Simulation summary

orthorhombic Au3Cu4 (#44) (+1% biaxial strain parallel to (001)) was studied in PET-OMAD-S (machine-learned potential), where its volume equals 13.9 Å³ per atom. glaserite-type K3NaSe2O8 (#164) (ε_[1-100] = -1.5%, uniaxial) was studied in MACE-MPA-0 (machine-learned potential), where its volume equals 16.8 Å³ per atom. In the lab, unstrained K3NaSe2O8 (P-3m1) shows a volume of 16.29 Å³/atom (diffraction). Sn3Ge3N8 (Pm) was studied in PET-OMat-S+D3(BJ) (machine-learned potential), where its volume equals 14.3 Å³ per atom. Within DFT-PBE, monoclinic HfNbO4 (#7) is found to have a volume of 11.0 Å³ per atom. Within AM05, rutile (TiO2) (+0.5% biaxial strain parallel to (001)) is found to have a volume of 10.5 Å³ per atom. In the lab, unstrained TiO2 (P42/mnm) shows a volume of 10.41 Å³/atom (diffraction). hexagonal Pt2Ge (#194) (at 6 gigapascals) was studied in PET-OMAD-S (machine-learned potential), where its volume equals 14.7 Å³ per atom. tetragonal MgTiO3 (#140) (at 6 gigapascals) was studied in MACE-MPA-0 (machine-learned potential), where its volume equals 10.4 Å³ per atom. In experiments on MgTiO3 (R-3) at ambient pressure, the volume is 10.25 Å³/atom (diffraction). Within PET-OMat-S (machine-learned potential), GaAlSb2 (R3m) is found to have a volume of 30.1 Å³ per atom.